Calculated properties

| Compound | Space group | System | Theory | Result | lab value |
|---|---|---|---|---|---|
| Zn3Pb2S3Se2 | R3m, #160 | - | HISS+SOC | computed lowest direct bandgap 1.975 eV; reciprocal of the direction-averaged inverse hole effective mass 0.525 m0 | - |
| SrPb2Te3 | P-3m1 | - | HSE06 | computed lowest direct bandgap 1.714 eV; reciprocal of the direction-averaged inverse hole effective mass 0.262 m0; G_H 23.49 GPa; Hill-averaged Young's modulus 58.74 GPa; C11 68.39 GPa; C12 18.65 GPa | - |
| Ga3AlCaO7 | P1, #1 | +1% strain applied along the [010] axis | HSE06 | computed lowest direct bandgap 4.764 eV; strain-induced change in total energy 0.354 meV atom⁻¹; σ (uniaxial, tension positive) 0.739 GPa | - |
| rocksalt MgO | - | - | M11-L | computed lowest direct bandgap 5.643 eV | band gap 7.7 eV (approximate) |
| ordered Mg0.25Cd0.25Zn0.5Te | R3m, #160 | - | HSE06 | computed lowest direct bandgap 1.994 eV | - |
| LiAgSe | P63/mmc | - | HSE06 | computed lowest direct bandgap 0.727 eV | - |
| Sn2S3Te | P-3m1 | - | rev-vdW-DF2 | computed lowest direct bandgap 0.573 eV | - |
| PbGe3Se2Te2 | Cm | - | HSE06 | computed lowest direct bandgap 1.046 eV | - |
| ordered HgSn0.5Ge0.5P2 | I-4, #82 | constrained to the Hg2SnSiP4 lattice | r2SCAN | computed lowest direct bandgap 0.327 eV | - |
| CdZn6S7 | R3m | +1.8% shear strain between [11-20] and [0001] | PBE0 | computed lowest direct bandgap 3.418 eV; strain-induced change in total energy 0.559 meV atom⁻¹; shear stress 0.483 GPa | - |
| monoclinic HfO2 | P21/c | - | HSE06 | computed lowest direct bandgap 5.696 eV | smallest direct gap 5.61 eV (monoclinic, powder, 300 K, diffuse reflectance) |
| Ga5AlAs4Sb2 | Pmm2 | on the lattice of Ga5AlP4Sb2 | LDA | computed lowest direct bandgap 0.306 eV | - |